Calculated properties

At the DFT (PBEsol) level, trigonal Ge1 O8 Si2 Sn1 (space group #143) (pressurized to 4 GPa) shows a conduction-band effective mass of 0.53 mₑ.

According to DFT (PBEsol), cubic Hg2 Nb2 O7 (space group #227) has a lowest zone-center optical phonon frequency (negative if imaginary) of -96.77 cm-1.

According to DFT (PBE), tetragonal Co1 Rh1 (space group #123) (remark: doubtful: it includes the strain energy of another functional's geometry) has a total energy with respect to the R-3m-ordered phase of 32.65 meV/atom.

According to r2SCAN meta-GGA, CdZn3S2Te2 (space group Cmm2) (+1% biaxial strain in the (010) plane) has a V/N of 26 Å^3/atom.

According to DFT (PBEsol), rhombohedral Ga1 In1 Mg1 O4 (space group #160) (biaxially strained by +3% in the (0001) plane, cell otherwise fixed) (remark: without LO-TO splitting) has an ω_max(Γ) of 608 cm-1.

At the PBE0 level, hexagonal Mo1 S2 Se2 W1 (space group #187) shows a calculated lowest direct band-gap energy E_dir of 1.891 eV. In the lab, Mo1 S2 Se2 W1 (alloy, P63/mmc) shows an optical gap of 1.74 eV (nanostructure, UV-Vis absorbance).

According to DFT-LDA, trigonal Ga2 Si1 Te1 (space group #156) ((0001) in-plane biaxial strain of +1%) has a strain energy of 2.254 meV/atom and an average in-plane stress (tensile positive) of 1.402 GPa.

At the DFT-LDA level, cubic C3 Hf4 N1 (space group #221) shows a V/N of 12 Å^3/atom.

At the HSE06 hybrid DFT level, rhombohedral Bi2 Fe1 O6 Sc1 (space group #146) ((0001) in-plane biaxial strain of +2.25%) (remark: not the ground state) shows a calculated energy gap of 3.5 eV.

At the PBE+D4 level, trigonal Ag3 Br2 Cl1 (space group #164) shows a lowest zone-center optical phonon frequency (negative if imaginary) of 37.15 cm-1.

At the rigid-ion Morse (force field) level, ZrO2 (space group P42/nmc) (+2.4% biaxial strain in the (001) plane) (remark: doubtful) shows a strain energy of 28.09 meV/atom and an average in-plane stress (tensile positive) of 16.30 GPa.

At the HSE06 hybrid DFT level, orthorhombic Al1 O4 Sc1 Zn1 (space group #74) shows a calculated energy gap of 5.2 eV.